Calculated properties

formula & symmetry & case & method & calculated band gap E$_g$ [eV] & measured \\
\hline
Cu2CoSnSe4 & I-42m & - & GGA-PBEsol & 0.00 & - \\
RaAuOF & P4/nmm & - & EV93 & 0.00 & - \\
33R-SiC & R3m & under biaxial strain of -1.5% in the (0001) plane & HSE & 2.81 & unstrained SiC (33R, R3m): band gap 3.0 eV \\
Ti$_2$C & P$\bar{3}$m1 & - & PBEsol+DMFT & 0.00 & - \\
OsO$_2$ & P4$_2$/mnm & sheared by +1.8% between the [110] and [001] axes & HISS & 0.00 & - \\
CdZn4S3Te2 & R3m & at 2 GPa & GW (G0W0@r2SCAN) & 1.53 & - \\
Pd2InGa & P4/mmm & - & HISS & 0.00 & - \\
W$_4$Nb$_3$Mo & Cm & +1.5% equibiaxial strain in (001), other strain components zero & GGA-PBEsol & 0.00 & - \\
ScTaO4 & I-4m2 & -2.25% uniaxial strain along [001], other dimensions held & SCAN & 3.15 & - \\
β1-Cu3Al & Fm-3m & +2% biaxial strain in the (111) plane, other dimensions held & HSE & 0.00 & - \\
ZrCrGe & I4/mmm & - & HISS & 0.00 & - \\
Cd$_4$HgSe$_5$ & R3m & pressurized to 8 GPa & GGA-PBEsol & 0.20 & - \\
Y$_4$Hf$_3$ZrPb$_4$ & C2/m & constrained to the Y$_4$Hf$_3$ZrSb$_4$ lattice & HISS & 0.00 & - \\
Zn$_3$PBrI$_2$ & Pm & - & HSE & 2.96 & - \\
Ba2InO3F & P4/nmm & +2% biaxial strain in the (001) plane, other dimensions held & HSE & 3.44 & unstrained Ba2InO3F (P4/nmm): band gap 4.28 eV (powder, diffuse reflectance) \\
LaYO3 & Imma & - & r2SCAN+rVV10 & 4.33 & - \\
Zn$_2$Cd$_4$Te$_5$Se & Cm & - & HSE & 1.54 & - \\
Mo$_2$Ti$_3$Mn & R$\bar{3}$m & - & HSEsol & 0.00 & - \\
Au$_2$InAlS$_2$Se$_2$ & C2 & under biaxial strain of -1% in the (010) plane & HSE & 2.47 & - \\
IrNiGe$_4$ & P4/mmm & - & r²SCAN & 0.00 & - \\
Ti$_4$CN$_3$ & Pmmm & constrained to the Zr$_4$CN$_3$ lattice & HISS & 0.00 & - \\
Al3Pt & Pm-3m & - & HSE & 0.00 & - \\
AuSn & P2$_1$/m & - & LDA & 0.00 & AuSn (B8_1, P63/mmc): band gap 0 eV (a metal, no gap) \\
MgSiO$_3$ post-perovskite & - & ε_[010] = +1%, uniaxial & WC & 4.70 & unstrained MgSiO3 (enstatite, Pbca): band gap 8.8 eV (300 K, normal-incidence specular reflectance) \\
Ge$_2$ZrTiO$_8$ & Cmm2 & - & DD-RSH-CAM & 4.98 & - \\
HgSb$_2$Se$_2$Cl$_2$ & C2/m & under biaxial strain of +1.6% in the (001) plane & Hartree-Fock & 5.36 & - \\
MgIn2SeSTe2 & P1 & - & RS-DDH & 2.03 & - \\
LiAgAl$_2$S$_4$ & I$\bar{4}$ & - & LDA & 2.50 & - \\
BSCl & P2$_1$/m & - & vdW-DF3-opt1 & 2.19 & - \\
InZn$_2$ & I4/mmm & - & optB86b-vdW & 0.00 & - \\
Sr2PtSe & R-3m & on the lattice of Ba2PtSe & HSE & 1.80 & - \\
ZrNb$_2$Mo$_3$ & P4/mmm & constrained to the TiNb$_2$Mo$_3$ lattice & r2SCAN+SOC & 0.00 & - \\